First-principles data

According to OFR2, hexagonal Ni5 Pt1 (space group P-6m2) has a calculated E_gap of 0.00 eV.
According to r2SCAN, tetragonal Ag1 V1 Zr1 (space group P4/nmm) has a calculated density of 7.769 g/cm³, a nearest-neighbor distance averaged over all atoms of 2.757 Å, a cell parameter a of 3.094 Å, a unit-cell parameter c of 11.16 Å and an avg. NN distance at the V site (14 neighbors) of 2.938 Å.
According to HSE06, trigonal Al3 As2 B1 N2 (space group P3m1) has a volume per atom of 14.0 Å³/atom.
At the PET-OMat-S+D3(BJ) (machine-learned potential) level, trigonal K1 La1 Li2 P2 (space group P-3m1) (remark: without LO-TO splitting) shows a maximum zone-center phonon frequency (no LO-TO splitting) of 415 1/cm.
According to optB86b-vdW, tetragonal N1 Nb1 Ti1 (space group P4/nmm) has a density of states within about 0.2 eV of the Fermi energy of 0.529 states/eV per atom.
At the r2SCAN level, triclinic Al1 Ga1 N1 P1 (space group P1) (+0.75% uniaxial strain along [100]) shows a volume per atom of 15.3 Å³/atom.
According to PET-OMat-S (machine-learned potential), tetragonal Ge2 In1 Nb1 O8 (space group I-4m2) (remark: without LO-TO splitting) has a maximum zone-center phonon frequency (no LO-TO splitting) of 850 1/cm.
According to LDA, tetragonal C6 Hf1 Mo3 Ta2 (space group P4/mmm) (remark: doubtful: it includes the strain energy of another functional's geometry) has a ΔE_f of -0.34 eV/atom.
According to r2SCAN, Ag2GaBSe4 (space group I-4) has a volume per atom of 22.0 Å³/atom.
According to HSE06, orthorhombic Ag3 Au1 La2 (space group Pmm2) (at 2 GPa) has a volume per atom of 24.2 Å³/atom.
According to PBEsol, monoclinic Ag4 Ba1 Ca1 S4 (space group C2/m) has a volume per atom of 21.4 Å³/atom.
In the lab, Mo2 N1 (I41/amd) shows a volume of 11.76 Å³/atom (diffraction). At the revTPSS level, hexagonal Mo2 N1 (space group P63/mmc) shows a volume per atom of 12.0 Å³/atom.
At the PBEsol level, monoclinic Ca1 Cs2 S1 Se3 Zn2 (space group Cm) shows a K_0 of 28 GPa.
According to HISS, tetragonal Cu3 Sb1 Te4 (space group I-42m) has a calculated E_gap of 0.00 eV.
According to PBEsol+D3(BJ), orthorhombic Al2 As1 Ga1 In2 P4 (space group Imm2) (remark: doubtful: it includes the strain energy of another functional's geometry) has a formation energy referenced to the Imm2 phases of In2Al3P4As and In2Ga3P4As of -3.851 meV per atom.
At the PBEsol level, tetragonal Au1 Li1 Si2 Sr1 (space group I-4m2) shows a K_0 of 74 GPa.